Ga2AlAs3 (C222) was studied in PET-MAD-S 1.6+D3(BJ) (machine-learned potential), where its formation energy equals -0.49 eV/atom.

Within PBEsol+DMFT, Al3Ge3Ni4Pt2 (I4/mmm) is found to have a largest lasting moment of a d shell in the paramagnet of 0.038 μB, a largest instantaneous moment of a d shell of 0.935 μB and a mass enhancement of the quasiparticles of 1.081.

zirconium monosulfide (P4/nmm) (+2% biaxial strain in the (001) plane) was studied in DFT (PBEsol), where its volume equals 17.7 Å³/atom. In experiments on unstrained ZrS (P4/nmm), the volume is 19.88 Å³/atom (diffraction).

Within B1WC, Cd3Mg2Se3Te2 (R3m) (-3.6% uniaxial strain along [0001]) is found to have a computed smallest direct gap of 1.310 eV.

Within DFT-LDA, Cd2MgPbSSe3 (Pm) (remark: doubtful) is found to have a hole mass (harmonic mean over directions) of 0.530 m_e.

CdCl6KRbSn (R3) was studied in HSE06+BSE, where its refractive index at 589 nm with excitons equals 2.196.

Within HSE06 hybrid DFT, C5Si3TiW (P3m1) (-1.6% uniaxial strain along [11-20]) is found to have a computed band gap of 0.00 eV.

Within r2SCAN-L, AsCdPd5 (P4/mmm) is found to have a volume of 16.5 Å³/atom.

Within DFT (PBEsol), InGaZnO4 (R3m) (-4.5% uniaxial strain along [11-20]) (remark: doubtful) is found to have a mean electronic relative permittivity of 4.607 and a long-wavelength refractive index (mean over directions) of 2.147. In the lab, unstrained InGaZnO4 (phase not stated) shows an electronic permittivity of 3.6.

Within r2SCAN meta-GGA, Mo2V3 (R-3m) is found to have a resistivity from phonons at 300 K (in the basal plane) of 14.13 μΩ cm, a resistivity from phonons at 300 K (along c) of 13.11 μΩ cm, an electron-phonon coupling constant λ of 0.405 and an electrons' mean free path at 300 K of 6.497 nm.

Ni2O4Pd (Cmmm) was studied in r2SCAN+rVV10 (remark: not the ground state), where its largest spin moment on one atom equals 1.719 μB.

AgPdSc2 (P4/mmm) was studied in HSE06 hybrid DFT, where its lowest optical phonon at the zone centre (negative if imaginary) equals 89.32 cm⁻¹.